[hybrid DFT (HSE06)] GaAlO3 (R-3c): calculated smallest direct gap = 4.831 eV [experiment: GaAlO3 (alloy, R-3c): band gap = 6.45 eV (film, XPS energy-loss onset)]